| Crystal | Space group | Case | experiment | Method | Remark | Result |
|---|---|---|---|---|---|---|
| hexagonal WN | P-6m2 | +2% (10-10) biaxial strain | - | PBEsol | - | density of states within about 0.2 eV of the Fermi energy 0.528 states/eV per atom; avg. Fermi velocity v$_{F}$ 6.986 10⁵ m/s; E$_{strain}$ 20.29 meV atom⁻¹; half-trace of the in-plane stress tensor (compression negative) 15.36 GPa |
| Sr$_{2}$MgZn | P4/mmm | - | - | HSE06 | without LO-TO splitting | ω$_{max}$(Γ) 158 cm-1 |
| In$_{2}$Al$_{2}$As$_{3}$Sb | R3m | uniaxially strained by +3% along [1-100], zero transverse strain | - | rev-vdW-DF2 | - | E$_{strain}$ 6.387 meV atom⁻¹; σ$_{uniaxial}$ (tensile > 0) 2.483 GPa |
| Nb$_{2}$Se | P4/nmm | - | Nb2Se (C2/m): volume = 18.51 Å³/atom (diffraction) | r2SCAN+rVV10 | - | volume per atom 19 Å3/atom |
| Sr$_{2}$YAgS$_{4}$ | P2/m | - | - | SevenNet-l3i5 (machine-learned potential) | - | formation energy per atom -1.7 eV atom⁻¹ |
| W$_{5}$Al | P4/mmm | - | - | LDA | - | density of states within about 0.2 eV of the Fermi energy 1.012 states/eV per atom |
| Sr$_{6}$AlFeO$_{2}$ | Fm-3m | uniaxial strain ε = -1% along [111] | - | PBEsol | - | calculated band-gap energy 0.0 eV |
| LiBa$_{2}$TiO$_{6}$ | Fm-3m | same cell size and shape as LiBa$_{2}$RuO$_{6}$ | - | SOGGA | doubtful: a missing or small moment may come from starting with too little spin, or none | magnetic moment per atom 0.0 μB per atom |
| Mg$_{2}$ZnC$_{3}$N$_{6}$ | C2/m | at p = 4 GPa | - | PBEsol | without LO-TO splitting | ω$_{max}$(Γ) 2125 cm-1 |
| Ba$_{2}$Sb | I4/mmm | uniaxial strain ε = -1.5% along [110] | - | PBEsol | - | min. optical phonon freq. at Γ (imag. as negative) 11.25 cm-1 |
| YPd | Cmcm | - | - | r2SCAN | - | density of states within about 0.2 eV of the Fermi energy 0.662 states/eV per atom; avg. Fermi velocity v$_{F}$ 4.844 10⁵ m/s |
| Cu$_{6}$In$_{2}$N | Fm-3m | - | - | PET-OMat-S (machine-learned potential) | - | G$_{H}$ 25.33 GPa; aggregate Young's modulus Y (VRH) 70.61 GPa; C11 143.4 GPa; C12 94.13 GPa; C44 25.81 GPa; isotropic Poisson ratio (VRH) 0.394 |
| GeO$_{2}$ | Pna2$_{1}$ | uniaxial strain ε = +1% along [100] | unstrained GeO2 (P42/mnm): volume = 9.21 Å³/atom (diffraction) | r2SCAN | - | volume per atom 16 Å3/atom |
| YZrTaO$_{6}$ | P4$_{2}$nm | - | - | r2SCAN | - | formation energy per atom -3.5 eV atom⁻¹ |
| NaAgF2 | P21/m | -1% uniaxial strain along [100] | - | r2SCAN+D3(BJ) | - | min. optical phonon freq. at Γ (imag. as negative) 62.66 cm-1; average ε$_{∞}$ 2.908; isotropically averaged refractive index n(λ → ∞) 1.705 |
| MgBi$_{2}$Te$_{4}$ | R-3m | - | - | optB86b-vdW | - | conduction-band effective mass 0.12 m_e |